compound  space group  system  functional  remark  result  lab value
Mg2Cd4Te2SSe3  Cm  on the lattice of Mg2Ge4Te2SSe3  HSEsol  -  calculated energy gap 0.00 eV  -
Ru3Rh2Ag intermetallic  P3m1  -  WC  doubtful: it includes the strain energy of another functional's geometry  ΔHf 0.16 eV per atom  -
titanium tin oxide (TiSnO4)  I-4m2  +1.5% biaxial strain in the (001) plane  DFT (r2SCAN)  without LO-TO splitting  highest optical phonon frequency at Γ 746 cm-1  -
InGa2AlSb3As  Amm2  -  DFT (r2SCAN)  -  Γ-point frequency of the computational cell's topmost phonon branch 335.2 cm-1; alloy formation enthalpy from the Amm2 parent compounds InGa2AlSb4 and InGa2AlAs4 11.79 meV per atom  -
AgPdSn2 intermetallic  P4/mmm  -  r2SCAN+SOC  -  ΔHf -0.06 eV per atom  -
ScAgSeTe  R-3m  -  hybrid DFT (HSE06)  -  calculated energy gap 1.74 eV  -
yttrium titanium germanide (YTiGe)  P4/nmm  -  DFT-PBEsol  -  cell volume per atom 20.3 A^3/atom  volume = 20.85 Å³/atom (diffraction)
Ag2Ga2SSe3  C2  +1.6% biaxial strain in the (001) plane, other dimensions held  DFT (r2SCAN)  -  strain energy 4.969 meV per atom; average in-plane stress (σxx + σyy)/2 (tensile > 0) 2.017 GPa  -
palladium gold antimonide (PdAuSb2)  P-3m1  -  DFT (r2SCAN)  -  ΔHf -0.23 eV per atom  -
In3GaSe4  R3m  -0.8% uniaxial strain along [11-20]  rVV10  without LO-TO splitting  highest optical phonon frequency at Γ 242 cm-1  -
InTi5 intermetallic  P-6m2  at 10 GPa  DFT-PBEsol  without LO-TO splitting  highest optical phonon frequency at Γ 295 cm-1  -
barium lanthanum selenide (BaLa2Se3)  P-3m1  -  MACE-MPA-0 (machine-learned potential)  -  frequency of the lowest Γ-point optical mode (negative values denote imaginary frequencies) 71.55 cm-1  -